According to GGA-PBEsol, TaNbSb2O10 (Pm, no. 6) has a formation energy of -2.07 eV/atom.
According to r2SCAN meta-GGA, Li2SbNbO6 (R-3, no. 148) (-2% strain applied along the [11-20] axis) has a theoretical smallest direct gap of 3.871 eV.
At the optB88-vdW level, Sr2TiSnO6 (I4/m, no. 87) shows a theoretical smallest direct gap of 2.641 eV.
At the r2SCAN meta-GGA level, wurtzite AlN (keeping the WN lattice) shows a lowest optical phonon at the zone centre (negative if imaginary) of 106.8 cm⁻¹.
As measured, WMoS2Se2 (alloy, P63/mmc) has an optical gap of 1.74 eV (nanostructure, UV-Vis absorbance). According to rVV10, WMoS2Se2 (Cm, no. 8) (+2.4% strain applied along the [001] axis) has a theoretical smallest direct gap of 1.387 eV.
According to MS2, NiSc (Pm-3m) (-1.5% biaxial strain in the (001) plane) has a mean Fermi velocity of 6.249 10⁵ m/s.
At the rVV10 level, Mg2CdZnO4 (Cm) (remark: doubtful: it includes the strain energy of another functional's geometry) shows a formation energy of -2.10 eV/atom.
Experiment gives ZnO (P63mc) a volume of 11.90 Å³/atom (293 K, diffraction). At the GGA-PBE level, wurtzite ZnO (P63mc) shows a volume of 12.4 Å³/atom.
According to GGA-PBE, CoNiPBr (P3m1, no. 156) has a lattice constant a of 3.391 Å, a lattice constant c of 7.204 Å, a density of 5.289 g/cm³ and a mean distance to the nearest neighbour of 2.244 Å.
According to GGA-PBEsol, Mg2SnSiN4 (Aem2, no. 39) has an electron effective mass of 0.24 m_e.
According to GGA-PBEsol, SiO2 (Ama2) (-2% biaxial strain in the (100) plane) has a longest distance from Si to its first shell of neighbours of 1.623 Å and a strain normal to the (100) plane of 0.307 %.
At the PET-OMAD-S+D3(BJ) (machine-learned potential) level, In2PBr (R3m, no. 160) shows a bulk modulus of 27 GPa.
At the PET-OMat-S (machine-learned potential) level, LiPdGaF6 (P-31c, no. 163) (+1% equibiaxial strain in (0001)) shows a volume of 12.0 Å³/atom.
According to r2SCAN meta-GGA, Cd3Zn3STe5 (P3m1, no. 156) has an electron effective mass of 0.13 m_e.
Experiment gives SiP2O7 (P21/c) a volume of 11.01 Å³/atom (diffraction). According to r2SCAN meta-GGA, SiP2O7 (P63/m, no. 176) has a volume of 11.6 Å³/atom.
According to GGA-PBE, GeSc2Se4 (I-4m2, no. 119) has a lowest optical phonon at the zone centre (negative if imaginary) of -25.38 cm⁻¹.